We ran SevenNet-l3i5+D3(BJ) (machine-learned potential) on BaSrLa4Ca2O10 (I422, no. 97) and found that its formation energy is -3.09 eV/atom. When Li4SrSb2 (R-3m, no. 166) (+3% shear strain between [1-100] and [0001]) is calculated with PET-OMat-S (machine-learned potential), the lowest optical phonon at the zone centre (negative if imaginary) is 62.64 cm⁻¹. When Mg7ZnO8 (R-3m) is calculated with PBEsol (remark: without LO-TO splitting), the highest zone-center phonon frequency is 685 cm-1. When LaZr3 (Pmm2) is calculated with r2SCAN, the density is 6.558 g/cm³, the mean distance to the nearest neighbour is 3.156 Å, the lattice constant a is 3.258 Å, the lattice constant b is 5.351 Å, the lattice constant c is 5.992 Å and the mean distance from the La site to its 12 nearest neighbours is 3.373 Å. When Sr4As2ClBr (P2/m, no. 10) is calculated with HSE06, the theoretical smallest direct gap is 2.054 eV. We ran AM05 on Ag2Ga2GeO6 (C2/m, no. 12) (at 12 GPa) and found that its theoretical smallest direct gap is 1.257 eV. When SrH2PbO2BrCl (Cm) is calculated with PBEsol, the static dielectric constant is 13.9. When 1T-palladium diselenide (P-3m1, no. 164) is calculated with SCAN, the theoretical band gap is 0.00 eV. Experiment gives PdSe2 (layered pentagonal, Pbca) a band gap of 0.5 eV (optical transmission and reflection). We ran MGGAC on Al5P2AsSb2 (R3m, no. 160) and found that its mean electron effective mass is 0.36 m_e. When Sr6STeSe4 (C2/m) is calculated with PBEsol, the transverse speed of sound in a polycrystal is 2.486 km/s and the elastic Debye temperature is 263.3 K. We ran AM05 on Y2SeS2 (C2/c, no. 15) and found that its mean electron effective mass is 0.45 m_e. We ran LDA on BeZn5Se6 (P3m1, no. 156) and found that its hole mass (harmonic mean over directions) is 0.281 m_e. When TiMoSi3C5 (P3m1, no. 156) is calculated with HSE06, the theoretical band gap is 0.00 eV. We ran r2SCAN on Be2CdZnSe4 (R3m) and found that its theoretical smallest direct gap is 2.003 eV. We ran PBEsol on Cd3Zn2Al (Cmmm, no. 65) (remark: without LO-TO splitting) and found that its highest zone-center phonon frequency is 192 cm-1. We ran PBEsol on Ba5PbSr2Ta4O18 (P-6, no. 174) and found that its volume is 16.2 Å³/atom. We ran PET-MAD-S 1.6 (machine-learned potential) on RbZnBiF6 (P312, no. 149) and found that its lowest optical phonon at the zone centre (negative if imaginary) is -57.21 cm⁻¹. We ran PBEsol on vacancy-ordered double perovskite cesium tellurium chloride and found that its lowest optical phonon at the zone centre (negative if imaginary) is 44.04 cm⁻¹. When PbGe2Te3 (Cm) is calculated with PET-OMat-S (machine-learned potential), the shear modulus (Hill average) is 16.01 GPa, the Young's modulus (Hill average) is 40.56 GPa, the Poisson's ratio (Hill average) is 0.267, the longitudinal speed of sound in a polycrystal is 2.786 km/s, the transverse speed of sound in a polycrystal is 1.571 km/s and the elastic Debye temperature is 165.0 K. We ran PET-OMat-S (machine-learned potential) on gadolinium tantalate (P2/c, no. 13) (+1% biaxial strain in the (001) plane) (remark: without LO-TO splitting) and found that its highest zone-center phonon frequency is 771 cm-1. When Al4SnSiTe2 (I-4, no. 82) is calculated with PBEsol (remark: without LO-TO splitting), the highest zone-center phonon frequency is 425 cm-1. When Fe8Co2GaSn (I4/mmm, no. 139) is calculated with HSEsol, the net magnetic moment is 2.21 μB/atom. When Sr3Al2As4 (C2/c) (+1.5% biaxial strain in the (100) plane) is calculated with DD-PBE0, the theoretical smallest direct gap is 1.841 eV. When HCdOF (Pnma, no. 62) is calculated with SevenNet-l3i5 (machine-learned potential), the volume is 12.8 Å³/atom.